Simulation summary

r²SCAN gives the (001) surface of In in P4132 (6.0 Å film) a calculated energy gap of 0.0 eV. As measured, bulk In (I4/mmm) has a band gap of 0 eV (a metal, no gap).

MS0 predicts that the Ag_Zn defect in LaZnIn in No. 186 (1 in every 8 substituted) has a D(E) averaged from about 0.4 eV below to about 0.4 eV above E_F of 0.515 states/eV per atom.

r²SCAN predicts that the V_Ta^0 defect in M-EuTaO4 (24 atoms/cell) has a D(E) averaged from about 0.4 eV below to about 0.4 eV above E_F of 0.494 states/eV per atom, an electron spin polarization in an energy window around E_F of 96.92 %, a total magnetic moment per cell of 19 μ_B and a maximum local spin moment of 5.796 μ_B.

N12-SX gives Cu2CdSiSSe3(0 1 0) in No. 8 (8.0-Å-thick slab) a calculated energy gap of 2.2 eV.

r2SCAN+SOC gives SrScIn(1 0 0) in No. 129 (4.9-Å-thick slab) a surface energy σ of 0.8 J/m^2.

OFR2 gives Au substituting for Ir in Mg2Ir2Si in C2/m (1 in 12) a D(E) averaged from about 0.4 eV below to about 0.4 eV above E_F of 0.372 states/eV per atom.

HSE06 predicts that the Lu_In defect (11-fold site) in Ni2In3 in No. 164 (1 in every 18 substituted) has an energy of substitution of -0.4 eV.

SevenNet-0 (machine-learned potential) gives Zn2SiO4-II a mean atomic volume of 12 Å3/atom. In the lab, Zn2SiO4 (R-3) shows a volume of 12.46 Å³/atom (diffraction).

mBEEF predicts that LaPdIn2(0 0 1) in No. 63 (14.9-Å-thick slab) has a calculated energy gap of 0.0 eV.

HSE06 gives Pt4Ni3Pd3Cu2 in No. 139 (remark: doubtful) a mean atomic volume of 14 Å3/atom.

PBEsol+DMFT gives the V_Mn^0 defect (next to 8 Al and 6 Mn) in Mn3FeAl4 in No. 123 (32 atoms/cell) a largest persistent d-electron local moment in the paramagnet of 2.288 μ_B and a largest unscreened (instantaneous) d-shell local moment of 2.762 μ_B.

SOGGA gives a neutral Pb vacancy in a sheet of BaPbI (24-atom cell, from the pure elements) (remark: doubtful: it includes the strain energy of another functional's geometry) an energy of formation of 1.2 eV.